Crystal; Symmetry; Case; Theory; Remark; Result; lab value
LiNb3O8; Cmcm, No. 63; substitutional Pt impurity at the Li site, 1-in-4 replacement; PBEsol; -; "lattice constant a 3.826 Å; lattice constant b 20.72 Å; lattice constant c 8.690 Å; mean distance from the doped site to its 3 nearest neighbours 1.962 Å; change in volume per atom -0.656 %"; -
Sb4Te3; R-3m; -; rVV10; -; "lattice constant a 4.405 Å; lattice constant c 84.54 Å"; a = 4.275, c = 83.564 Å (293 K, diffraction)
UCo2Ge2; Cmmm, No. 65; -; PBEsol; -; "lattice constant a 5.643 Å; lattice constant b 5.644 Å; lattice constant c 9.504 Å"; -
tetragonal SrHfO3; -; substitutional In impurity at the Hf site, 1-in-6 replacement; r2SCAN; -; "lattice constant a 5.749 Å; lattice constant c 8.331 Å; mean distance from the doped site to its 6 nearest neighbours 2.142 Å; change in volume per atom 0.658 %"; -
Cu2ZrSSeTe; P-1, No. 2; substitutional Po impurity at the Te site, 1-in-4 replacement; r2SCAN; -; "lattice constant a 3.960 Å; lattice constant b 7.336 Å; lattice constant c 9.972 Å; mean distance from the doped site to its 3 nearest neighbours 2.717 Å; change in volume per atom 1.505 %"; -
YTi2Al4; I4/mmm, No. 139; -; r2SCAN; -; "lattice constant a 6.868 Å; lattice constant c 5.434 Å"; -
ScZr5Zn4; P4/mmm, No. 123; substitutional Ga impurity at the Zn site (site 1 of 2), 1-in-16 replacement; r2SCAN; -; "lattice constant a 3.307 Å; lattice constant c 17.84 Å; mean distance from the doped site to its 8 nearest neighbours 2.904 Å; change in volume per atom 0.059 %"; -
TiClI2; Ama2, No. 40; substitutional Zr impurity at the Ti site, 1-in-8 replacement; r²SCAN+rVV10; doubtful: the cells may differ in a second way, such as a distortion that only some of them made, so their differences needn't come from the stated change; "lattice constant a 6.346 Å; lattice constant b 7.064 Å; lattice constant c 11.99 Å; change in volume per atom 0.953 %"; -
Nb3Mo4; R-3; Ta substituting for Nb, 16.7% Ta; r2SCAN; -; "lattice constant a 12.00 Å; lattice constant c 5.561 Å; mean distance from the doped site to its 8 nearest neighbours 2.783 Å; change in volume per atom -0.042 %"; -
ZrRhAs; F-43m; -; PBEsol; -; lattice constant a 6.035 Å; -
CrCo2Zn2; I4/mmm, No. 139; substitutional Mn impurity at the Cr site, 1-in-5 replacement; r2SCAN; -; "lattice constant a 2.575 Å; lattice constant c 17.36 Å; mean distance from the doped site to its 12 nearest neighbours 2.447 Å; change in volume per atom -0.349 %"; -
Hf2NiAl3; R-3m; -; r2SCAN; -; "lattice constant a 5.208 Å; lattice constant c 12.29 Å"; -